At the r2SCAN level, WSe2, doped with 10^20.6 cm⁻³ Ta, grown at 650 °C with anion share 0.6 shows a log10 of the holes per cm³ of 20.60, an acceptor level of 0.0911 eV, a log10 of the solubility per cm³ of 20.64 and a supersaturation of -0.0210 eV.

At the DFT-r2SCAN level, D022 Ga3Ta (110) shows a work function of 4.00 eV.

According to DFT-HSE06, tetragonal Na5K2O2Cl3 (space group I4/mmm, no. 139) has a calculated least direct gap of 3.55 eV.

At the DFT-HSE06 level, orthorhombic Er2Se2S (space group Immm, no. 71) (remark: 4f levels left out) shows a calculated least direct gap of 2.23 eV.

According to DFT-HSE06, Y3ScO6 (space group Ia-3) has a calculated band gap of 5.37 eV.

At the r2SCAN+D4 level, orthorhombic W2O5Cl2 (space group Fmm2, no. 42) shows a density of 5.37 g/cm³ and an energy above competing phases of 3 meV/atom.

According to RPBE, Pt(111) with a lattice strain of +2% (270 °C, 10000 Pa) has a lowest exchange energy with the second layer of 0.00 eV and a barrier of OH + H of 0.30 eV.

According to DFT-r2SCAN, a (01-12) slab of rhombohedral MgSO4 (magnesium sulfate) (space group R-3c, no. 167) has a surface energy of 0.44 J/m2.

At the the study of a defect (r2SCAN+rVV10, against HSE06's band edges) level, the point defect H_i in anti-CdCl2-type cesium oxide shows a defect's formation energy in mid-gap, under the growth that favours it of -0.26 eV.

At the DFT-r2SCAN level, orthorhombic LaNaSiSe4 (space group Ama2, no. 40) shows a density of 4.53 g/cm³, an energy above competing phases of -11 meV/atom and a cohesive energy of 4.24 eV/atom.

According to DFT-r2SCAN, tetragonal Cs2CF6 (space group P-4, no. 81) has a density of 3.36 g/cm³, an energy above competing phases of 34 meV/atom and a cohesive energy of 3.93 eV/atom.

At the DFT-HSE06 level, monoclinic TaMg2Cu3O6 (space group C2/m, no. 12) shows a calculated band gap of 3.06 eV.

According to DFT-r2SCAN, hexagonal AlTi2N (space group P63/mmc, no. 194) has a net magnetic moment of 0.00 μB/atom.

At the DFT-r2SCAN level, tetragonal Cu4Nb5Si4 (space group I4/m, no. 87) shows a density of 7.42 g/cm³, an energy above competing phases of -13 meV/atom, a cohesive energy of 5.65 eV/atom and a states at Fermi level of 0.28 per eV per atom.

At the DFT-r2SCAN level, tetragonal ZrSiSe (zirconium silicon selenide) (space group P4/nmm, no. 129) shows a volume of 18.8 Å³/atom. Measurements on it find a volume of 18.30 Å³/atom (diffraction).

According to DFT-PBE, MoSi2-type Ni2Ta (103) (non-spin-polarized) has a surface energy of 2.63 J/m2.